Simulation summary

Crystal, Symmetry, Method, Remark, Result, lab value
GdPt2, Pnma, r2SCAN, the magnetic order is undecided, largest atomic moment 7.03 μB; magnetisation 1.40 T; size of the spin polarisation at Fermi level 6 %; lead of parallel spins over the best other order 3 meV per magnetic atom, "GdPt2 (Fd-3m): net moment 2.33 μB/atom (roughly, by magnetic measurements)"
KFeGeO4, P6_3, r2SCAN, -, largest atomic moment 3.68 μB; magnetisation 0.00 T; lead of parallel spins over the best other order -19 meV per magnetic atom, -
IrOsO4, I4_1md, r2SCAN, the magnetic order is undecided, largest atomic moment 0.35 μB; magnetisation 0.00 T; size of the spin polarisation at Fermi level 0.0 %; lead of parallel spins over the best other order -3 meV per magnetic atom, -
Na2MnGeS4, I-4, r2SCAN, -, largest atomic moment 4.17 μB; magnetisation 0.00 T; lead of parallel spins over the best other order -11 meV per magnetic atom, -
Li2EuIrIn2, Cmcm, r2SCAN, -, largest atomic moment 6.79 μB; magnetisation 0.00 T; size of the spin polarisation at Fermi level 0.0 %; lead of parallel spins over the best other order -6 meV per magnetic atom, -
Ba2FeRhO6, R-3m, r²SCAN+U, -, largest atomic moment 3.91 μB; magnetisation 0.17 T; size of the spin polarisation at Fermi level 100 %; lead of parallel spins over the best other order -78 meV per magnetic atom, -
KFeCl3, Pnma, r²SCAN+rVV10, -, largest atomic moment 3.49 μB; magnetisation 0.00 T; lead of parallel spins over the best other order -1 meV per magnetic atom, "ordered moment 4.1 μB (for Fe, 4.2 K, neutron powder diffraction)"
thiospinel Lu2FeS4, -, r2SCAN, -, largest atomic moment 3.39 μB; magnetisation 0.00 T; lead of parallel spins over the best other order -9 meV per magnetic atom, -
Heusler Co2MnSb, -, PBE, -, largest atomic moment 3.43 μB; magnetisation 1.28 T; size of the spin polarisation at Fermi level 98 %; lead of parallel spins over the best other order 122 meV per magnetic atom, -
Ba2LaCu3O6, P4/mmm, r2SCAN, -, largest atomic moment 0.50 μB; magnetisation 0.00 T; size of the spin polarisation at Fermi level 0.0 %; lead of parallel spins over the best other order -59 meV per magnetic atom, -
Ca2CrF6, Imma, PBE, -, largest atomic moment 2.66 μB; magnetisation 0.00 T; lead of parallel spins over the best other order -274 meV per magnetic atom, -
Li4MgReO6, C2, r2SCAN, -, largest atomic moment 0.42 μB; magnetisation 0.00 T; lead of parallel spins over the best other order -4 meV per magnetic atom, -
TiVN2, R-3m, PBE, -, largest atomic moment 0.68 μB; magnetisation 0.00 T; size of the spin polarisation at Fermi level 0.0 %; lead of parallel spins over the best other order -15 meV per magnetic atom, -
Co2Al2Se2S3, C2, r2SCAN, -, largest atomic moment 2.27 μB; magnetisation 0.00 T; lead of parallel spins over the best other order -84 meV per magnetic atom, -
Li5Mn4O10, P1, r²SCAN+U, -, largest atomic moment 3.26 μB; magnetisation 0.00 T; lead of parallel spins over the best other order -2 meV per magnetic atom, -
V2(BO3)(CO3), P2/c, r2SCAN, -, largest atomic moment 2.10 μB; magnetisation 0.00 T; lead of parallel spins over the best other order -2 meV per magnetic atom, -